First-principles data

| Formula | Space group | measured | Method | Bulk modulus K [GPa] |
|---|---|---|---|---|
| Nb2 O6 Sr1 | Pbcn | - | r²SCAN | 104 |
| Gd1 Te6 Th1 | Pm | - | r²SCAN+rVV10 | 28 |
| CuTi6N4 | Cmcm | - | r²SCAN | 227 |
| O9 S2 U1 | P-1 | - | r²SCAN+rVV10 | 35 |
| Ca1 Cu1 In3 | Pmma | - | r²SCAN+rVV10 | 60 |
| SrCu4In2 | I4/mcm | - | r²SCAN | 77 |
| Hg2 Te3 Zn1 | Cc | - | r²SCAN+rVV10 | 46 |
| Bi2 In1 Na3 | P21/c | - | r²SCAN+rVV10 | 25 |
| full-Heusler ScNi2In | - | - | r²SCAN+rVV10 | 138 |
| monazite-type LaVO4 | - | bulk modulus 106 GPa (equation of state) | r²SCAN | 105 |
| Cu1 Gd3 O6 | Cmc21 | - | r²SCAN | 135 |
| fluorite-type CoSi2 | Fm-3m | CoSi2 (Fm-3m): bulk modulus 158 GPa (298 K, 660 A film on Si(100), from fitted C11 and C12, Brillouin scattering) | r²SCAN+rVV10 | 201 |
| Ca9 Si5 | P63/m | - | r²SCAN | 42 |
| Ir16 Si15 Sn1 | Cm | - | r²SCAN | 221 |
| Ni1 Pd1 Si2 | Pmc21 | - | r²SCAN | 172 |
| Cd1 Cu2 Ge1 Se1 Te3 | Cm | - | r²SCAN+rVV10 | 57 |
| Hf1 Rh2 Sn1 | I4/mmm | - | r²SCAN | 197 |
| C2 O6 Ti1 | Pa-3 | - | r²SCAN | 60 |
| MnNi4Zn3 | P4/mmm | - | r²SCAN | 164 |
| Al3 B1 C3 | P63/mmc | Al3 B1 C3 (phase not stated): bulk modulus 123 GPa (ceramic) | r²SCAN | 159 |
| Au1 Ga2 Gd1 | Cmcm | - | r²SCAN | 97 |
| Ni7 Re3 | C2/m | - | r²SCAN | 269 |
| La2Ti2SiO9 | P21/c | - | r²SCAN | 136 |
| Zr3Zn3N | Fd-3m | - | GGA-PBEsol | 143 |